DFT results

## C5 Pb1 Si4 (space group #156)
GFN1-xTB (tight binding) results
lowest zone-center optical phonon frequency (negative if imaginary): 80.06 1/cm

## Fe1 Ni3 (space group #139)
PET-OMat-S (machine-learned potential) results
ΔE relative to P2/m: -33.11 meV/atom

## As7 Ga3 In4 (space group #160), biaxially strained by -3% in the (0001) plane
PBEsol results
elastic strain energy: 18.87 meV/atom
mean in-plane stress σ<sub>∥</sub> (positive = tensile): -4.099 GPa

## Co1 Ge2 Ni2 Pt1 Si2 (space group #6)
PBE results
calculated VBM–CBM gap: 0.00 eV

## Co5 Fe2 Pd3 (space group #156)
PBEsol results
volume per atom: 12.0 A^3/atom

## ordered GaSe<sub>0.5</sub>S<sub>0.5</sub>, two-dimensional structure
HSE06@PBE results
remark: doubtful
electron affinity (EA): 3.25 eV

## cubic gallium monophosphide, +1% strain applied along the [110] axis
r²SCAN results
lowest zone-center optical phonon frequency (negative if imaginary): 355.4 1/cm

## Mn1 Pd1 (space group #12)
PBE results
density of electronic states g(E) within roughly 0.4 eV on either side of the Fermi level: 0.724 states/eV per atom
maximum local spin moment: 3.451 μB
measured: Mn1 Pd1 (CuAuI type, P4/mmm): ordered moment 4.4 μB (for Mn, 298 K, neutron diffraction)

## N2 Nb1 V1 (space group #40)
r²SCAN results
remark: doubtful: it includes the strain energy of another functional's geometry
energy difference ΔE with respect to the P-6m2 ordered configuration: -19.24 meV/atom

## Nb1 Si2 Ti1 (space group #123)
PBE results
density: 4.872 g/cm^3
average nearest-neighbor distance: 2.558 angstrom
a: 3.622 angstrom
length of lattice vector c: 5.116 angstrom
mean distance between the silicon site and the 6 closest atoms: 2.560 angstrom

## wurtzite SiGe (space group P63mc)
GW (G₀W₀@PBE) results
calculated VBM–CBM gap: 0.85 eV
measured: Si0.5Ge0.5 (alloy, amorphous): optical gap 1.45 eV (film, hydrogenated a-Si,Ge:H, about 50 at.% Ge, glow discharge, Tauc plot)

## face-centered cubic nickel
WC results
density of electronic states g(E) within roughly 0.2 eV on either side of the Fermi level: 1.620 states/eV per atom
average Fermi velocity: 2.911 10⁵ m/s
spin polarisation in the vicinity of the Fermi level: -78.86 %
maximum local spin moment: 0.642 μB
measured: ordered moment 0.6 μB (for Ni, reduced to saturation at 0 K)